Crystal  Symmetry  System  Theory  Remark  Result  experiment
rhombohedral InSbTe₃  R3m  sheared by +3% between the [11̄00] and [0001] axes  vdW-DF-cx  -  density of states within about 0.2 eV of the Fermi level 0.095 states/eV per atom  -
monoclinic VP₄  C2/c  -2.4% biaxial strain parallel to (100)  HISS  -  theoretical band gap 0.00 eV  -
Pb4SSe3  Pmmm  -  HSE06 hybrid DFT  -  bulk modulus 52 GPa  -
In2BP2Sb  P3m1  -  vdW-DF-cx  doubtful  density of states within about 0.2 eV of the Fermi level 0.203 states/eV per atom  -
Rb2YSbTe4  P2/m  -  PET-MAD-S 1.6 (machine-learned potential)  -  volume 37.6 Å³/atom  -
Zr5TiSn2  I4/mmm  -  GAM  -  volume 21.8 Å³/atom  -
hexagonal Ta₄GeC₂P  P6̄m2  -  LAK  -  volume 14.1 Å³/atom  -
tetragonal VY₂AsO₈  I4̄m2  -  DFT (PBEsol)  -  elastic constant C44 53.60 GPa; Poisson's ratio (Hill average) 0.327; longitudinal speed of sound in a polycrystal 6.775 km/s; transverse speed of sound in a polycrystal 3.437 km/s; elastic Debye temperature 486.1 K  -
Ba2SrNa  F-43m  -  DFT (PBEsol)  -  lowest optical phonon at the zone centre (negative if imaginary) 63.69 cm⁻¹  -
Sc6SiGeC2  Fm-3m  -1.6% biaxial strain in the (001) plane  HSE06 hybrid DFT  -  theoretical band gap 0.00 eV  -
trigonal Ge₂SSeTe₂  P3m1  -  HSEsol  -  theoretical band gap 0.00 eV  -
hexagonal Zr₃Si₅  P6̄2m  -  DFT (PBEsol)  -  volume 16.4 Å³/atom  -
tetragonal ZnCuTi₂  I4/mmm  -  DFT-LDA  doubtful: it includes the strain energy of another functional's geometry  formation energy -0.14 eV/atom  -
monoclinic LaSe₂  P2₁/c  -  DFT (PBEsol)  -  lowest optical phonon at the zone centre (negative if imaginary) 42.20 cm⁻¹  -
rhombohedral Y₂NiSiO₆  R3̄  -  DD-r2SCANH  -  largest spin moment on one atom 1.738 μB  -
monoclinic AuLaS₂O  P2₁  -  PBEsol+D3(BJ)  -  theoretical band gap 1.16 eV  -
hexagonal TlLaSSe  P6̄m2  in the YTlSSe lattice  B1WC  -  theoretical smallest direct gap 2.734 eV  -
rhombohedral Ga₂Y₂ScN₅  R3m  -  HSE06 hybrid DFT  without LO-TO splitting  highest zone-center phonon 709 cm-1  -
monoclinic Mo₂SiGe₃  C2  -  MACE-MPA-0 (machine-learned potential)  -  bulk modulus 180 GPa  -
TiMo2VSi4  Pmm2  -  PET-MAD-S 1.6 (machine-learned potential)  without LO-TO splitting  highest zone-center phonon 426 cm-1  -
α-cristobalite SiO₂  -  -1% biaxial strain parallel to (100)  PET-OMat-S (machine-learned potential)  -  volume 15.0 Å³/atom  unstrained SiO2 (P41212): volume = 14.27 Å³/atom (296 K, diffraction)
orthorhombic MoV₂Si  Ama2  -  HSE06 hybrid DFT  -  theoretical band gap 0.00 eV  -
tetragonal IrCuAl₄  I422  -  DFT (PBEsol)  -  density of states within about 0.4 eV of the Fermi level 0.398 states/eV per atom; highest zone-centre vibration of the computed cell 348.7 cm⁻¹  -
δ′-NbN  -  ε_[11̄00] = -0.75%, uniaxial  WC+SOC  -  density of states within about 0.2 eV of the Fermi level 0.208 states/eV per atom; mean Fermi velocity 4.406 10⁵ m/s  -
Ti2ZnGa  I4/mmm  on the lattice of Ti2ZnSn  r2SCAN meta-GGA  -  resistivity at 300 K 31.7 μΩ cm  -
Zr2CN4  P-3m1  -  MACE-MPA-0 (machine-learned potential)  -  volume 12.8 Å³/atom  -
tetragonal In₄BAs₅  I4̄  -  DFT (PBEsol)  -  volume 24.4 Å³/atom  -
trigonal ReVS₃Se  P3m1  -  r2SCAN+D3(BJ)+SOC  doubtful: a missing or small moment may come from starting with too little spin, or none  density of states within about 0.2 eV of the Fermi level 0.852 states/eV per atom  -
orthorhombic Cd₂Mg₂CsAs₃  Pmmm  -  DFT (PBEsol)  without LO-TO splitting  highest zone-center phonon 265 cm-1  -
TiSi3C4  P3m1  +2.4% uniaxial strain along [0001]  r2SCAN meta-GGA  -  energy relative to the unstrained cell 8.593 meV/atom; uniaxial stress, positive in tension 10.44 GPa  -
monoclinic Ga₂HgSe₂Te₂  C2  -  HSE06 hybrid DFT  -  theoretical smallest direct gap 1.453 eV  -
rhombohedral ZnBeTe₂  R3m  +1.2% biaxial strain parallel to (0001)  MACE-MPA-0 (machine-learned potential)  -  energy relative to the unstrained cell 2.771 meV/atom; mean in-plane stress, positive in tension 1.384 GPa  -